NaPO$_3$ (R$\bar{3}$c, rhombohedral) ((0001) biaxial strain, ε = -3%) was studied in r2SCAN, where its cell volume per atom equals 13 A^3/atom. Measurements on unstrained NaPO3 (P21/c) find a volume of 13.00 Å³/atom (diffraction).
Within SevenNet-0 (machine-learned potential), SnSi4 (R3m) (-2.4% biaxial strain in the (0001) plane) is found to have a cell volume per atom of 22 A^3/atom.
SiGe (P3m1) was studied in PBEsol, where its cell volume per atom equals 21 A^3/atom.
PdCoSi$_2$ (P2$_1$, monoclinic) (uniaxially strained by +1.5% along [010]) was studied in PET-OMat-S (machine-learned potential), where its cell volume per atom equals 13 A^3/atom.
Within PBEsol, HfTiVN3 (P3m1) (at 8 GPa) is found to have a cell volume per atom of 9 A^3/atom.
Within PBEsol, Si$_8$C$_5$Ge$_3$ (Pm, monoclinic) is found to have a cell volume per atom of 13 A^3/atom.
Sn$_2$CGe (P6$_3$mc, hexagonal) ((0001) biaxial strain, ε = +1%) was studied in LDA, where its cell volume per atom equals 21 A^3/atom.
ordered Si$_{0.5}$Sn$_{0.5}$ (Fm$\bar{3}$m, cubic) ((001) biaxial strain, ε = -1.5%) was studied in GFN1-xTB (tight binding), where its cell volume per atom equals 19 A^3/atom.
Within PBE+D3(BJ), AlBAs$_2$ (Amm2, orthorhombic) is found to have a cell volume per atom of 21 A^3/atom.
Ti$_2$ZrN$_3$ (I4/mmm, tetragonal) was studied in PBE, where its cell volume per atom equals 11 A^3/atom.
paraelectric LiNbO3 (R-3c) (at 6 GPa) was studied in LDA, where its cell volume per atom equals 10 A^3/atom. Experiment gives LiNbO3 (R-3c) at ambient pressure a volume of 10.29 Å³/atom (diffraction).
Within EAM (force field), Ni$_3$Pt$_2$Fe$_3$ (Pmmm, orthorhombic) ((010) biaxial strain, ε = +0.5%) is found to have a cell volume per atom of 12 A^3/atom.
zinc-blende InP ((001) biaxial strain, ε = +1%) was studied in PBE, where its cell volume per atom equals 27 A^3/atom. When unstrained InP (F-43m) is measured, the volume is 25.03 Å³/atom (diffraction).
SnVS$_4$ (P2/m, monoclinic) was studied in PBE+D3(BJ) (remark: not the ground state), where its cell volume per atom equals 19 A^3/atom.
AlGa$_3$N$_2$P$_2$ (P3m1, trigonal) ((11$\bar{2}$0) biaxial strain, ε = -2%) was studied in PBEsol, where its cell volume per atom equals 15 A^3/atom.
CoLa$_2$O$_4$ (I4/mmm, tetragonal) ((001) biaxial strain, ε = +1%) was studied in SevenNet-l3i5 (machine-learned potential), where its cell volume per atom equals 14 A^3/atom. When unstrained CoLa2O4 (Cmce) is measured, the volume is 13.50 Å³/atom (diffraction).
pyrochlore La2Hf2O7 (Fd-3m) was studied in PBE, where its cell volume per atom equals 14 A^3/atom.
TaNbC2 (P-6m2) was studied in SevenNet-l3i5 (machine-learned potential), where its cell volume per atom equals 13 A^3/atom.
Within r2SCAN, BaSrZr2O6 (Cmmm) is found to have a cell volume per atom of 14 A^3/atom.
rock-salt CaS (Fm$\bar{3}$m, cubic) (at 6 GPa) was studied in r2SCAN, where its cell volume per atom equals 21 A^3/atom. Experimentally, CaS (Fm-3m) at ambient pressure has a volume of 23.03 Å³/atom (diffraction).
Within r2SCAN, rock-salt YN (Fm-3m) is found to have a cell volume per atom of 15 A^3/atom. When it is measured, the volume is 14.50 Å³/atom (diffraction).
Al$_4$Ni$_3$Co (R3, rhombohedral) was studied in PBE, where its cell volume per atom equals 12 A^3/atom.
Within PBE, Al$_3$Ga$_3$N$_5$P (P3m1, trigonal) (uniaxially strained by -0.5% along [1$\bar{1}$00]) is found to have a cell volume per atom of 12 A^3/atom.
CrAgS$_2$ (R3m, rhombohedral) was studied in PET-OMat-S (machine-learned potential), where its cell volume per atom equals 19 A^3/atom. Experimentally, CrAgS2 (R3m) has a volume of 17.93 Å³/atom (4 K, diffraction).